First-principles data

AgHg$_2$InS$_4$ (space group #121)
functional: WC
volume per atom: 25 A^3/atom

Mg$_2$HfZrN$_4$ (space group #10), biaxially strained by +1.2% in the (010) plane
functional: PET-OMat-S (machine-learned potential)
volume per atom: 12 A^3/atom

GaAl$_3$N$_3$P (space group #38), pressure: 10 GPa
functional: r2SCAN meta-GGA
volume per atom: 12 A^3/atom

TiCo$_2$Ni (space group #123)
functional: r2SCAN+rVV10
remark: doubtful
volume per atom: 11 A^3/atom

Gd$_2$ScInO (space group #123)
functional: SevenNet-l3i5 (machine-learned potential)
remark: not the ground state
volume per atom: 21 A^3/atom

Ti4Fe (space group I4/m), +1.6% biaxial strain in the (001) plane
functional: r2SCAN meta-GGA
volume per atom: 16 A^3/atom

MoTaCN (space group #157)
functional: DFT (PBEsol)
volume per atom: 11 A^3/atom

W4S3Se5 (space group P3m1)
functional: rVV10
volume per atom: 20 A^3/atom

Zn3S2Te (space group I-4m2), -1.5% uniaxial strain along [001]
functional: Stillinger-Weber (force field)
volume per atom: 23 A^3/atom

NbZn$_3$Pt$_4$ (space group #139)
functional: PET-OMat-S (machine-learned potential)
volume per atom: 15 A^3/atom

Te$_2$O$_2$SeS (space group #6)
functional: rVV10
volume per atom: 20 A^3/atom

Pd$_9$InSb$_2$ (space group #164)
functional: HSE06 hybrid DFT
volume per atom: 16 A^3/atom

Mg$_2$Sb$_2$SeS$_3$I$_2$ (space group #8)
functional: vdW-DF
volume per atom: 29 A^3/atom

Sc$_2$FePd (space group #123)
functional: HISS
volume per atom: 16 A^3/atom

anti-rutile Ti$_2$N, uniaxial strain ∥ [110]: -0.75%
functional: HSE06 hybrid DFT
volume per atom: 12 A^3/atom
lab value: unstrained Ti2N (P42/mnm): volume 12.37 Å³/atom (diffraction)

Ga$_4$PN$_2$Sb (space group #160)
functional: HSE06 hybrid DFT
volume per atom: 17 A^3/atom